Calculated properties

MoAl (No. 65), constrained to the TiMo lattice; PBEsol; calculated band gap: 0.0 eV
PbPdF4 (I4/mcm); rSCAN; calculated band gap: 1.3 eV
CuSn3O4 (P4/mmm); PBEsol; calculated band gap: 0.0 eV
211 MAX phase AlTi2C; MS2; calculated band gap: 0.0 eV; vs observed: band gap 0 eV (MAX phase, a metal, no gap)
Ag3Cu3Ni2 (No. 187); LDA; calculated band gap: 0.0 eV
Mg6CdZnO8 (P2/m), +1.5% biaxial strain in the (010) plane, other dimensions held; AM05; calculated band gap: 2.6 eV
TaTiBa2O6 (No. 123); PBE+rVV10L; calculated band gap: 0.0 eV
CuPt-ordered InP0.5As0.5 (No. 160), (0001)-plane biaxial strain: +3%, cell clamped out of plane; HSE03 (remark: doubtful: the gap is so narrow that the bands may be crossed or inverted); calculated band gap: 0.1 eV
Cd2SSe (P-4m2), +3% biaxial strain in the (110) plane; LDA; calculated band gap: 0.4 eV
NbYO4 (No. 115); GW (G₀W₀@PBE); calculated band gap: 2.9 eV; vs observed: NbYO4 (C2/c): band gap 4.1 eV
wurtzite ZnO (P63mc); GW (G₀W₀@PBE); calculated band gap: 2.0 eV; vs observed: band gap 3.2 eV (wurtzite)
ordered Ba0.5Sr0.5TiO3 (No. 160); PBEsol; calculated band gap: 2.1 eV; vs observed: Ba0.5Sr0.5TiO3 (alloy, Pm-3m): optical gap 3.96 eV (film)
Sn2ZnNa6 (No. 12); PBEsol; calculated band gap: 0.0 eV
Al2CoRu (No. 141); rSCAN; calculated band gap: 0.0 eV
CuAl (No. 187), biaxially strained by +1.6% in the (0001) plane; PBEsol+D3(BJ)-ATM; calculated band gap: 0.0 eV; vs observed: unstrained CuAl (body-centered orthorhombic): band gap 0 eV (metallic, no gap)
cristobalite-like BPO4; WC; calculated band gap: 7.3 eV
ordered PbS0.25Se0.75 (No. 74); PW91; calculated band gap: 0.3 eV
SnSe2 (No. 72), uniaxially strained by +1.5% along [100]; r²SCAN; calculated band gap: 1.6 eV; vs observed: unstrained SnSe2 (CdI2 type (C6), P-3m1): band gap 1.0 eV (indirect)
ordered InTe0.5Se0.25S0.25 (No. 156); HSE06@PBE; calculated band gap: 0.2 eV
AlN, 2D slab; HSE06; calculated band gap: 4.0 eV
ordered Ga0.25Al0.75P0.75As0.25 (No. 8), biaxially strained by +2% in the (001) plane; PBEsol+D3(BJ); calculated band gap: 1.2 eV
In2SrSbP (No. 186), uniaxially strained by +1.5% along [0001]; PBE0@PBE (remark: doubtful: the step to a band edge, which was taken from another method's bands, may not hold here); calculated band gap: 0.5 eV
MoW2N3 (No. 44), ordered, space group Imm2, 42% unlike pairs; optB86b-vdW; calculated band gap: 0.0 eV
Pb2SeTe (P3m1); PBEsol+U; calculated band gap: 0.8 eV; vs observed: PbSe0.5Te0.5 (alloy, Fm-3m): band gap 0.3 eV (300 K, optical gap)
SnSTe, 2D slab; WC; calculated band gap: 0.0 eV
YAl2N3 (Cm); PBE; calculated band gap: 2.4 eV
HfSi4C5 (P3m1); r²SCAN; calculated band gap: 1.4 eV
Mo3TaS8 (No. 25), uniaxially strained by -2.4% along [001]; LDA; calculated band gap: 0.0 eV
ZnAgZrC2 (No. 119), external pressure of 1.5 GPa; PBE; calculated band gap: 0.0 eV
CsICl2 (No. 166); HSE06@PBE; calculated band gap: 3.2 eV
TiSiC2 (P3m1), +2% biaxial strain in the (0001) plane; HSE06+D3(BJ); calculated band gap: 2.0 eV
Ba2ZrPbO6 (P4/mmm); HSE06; calculated band gap: 1.6 eV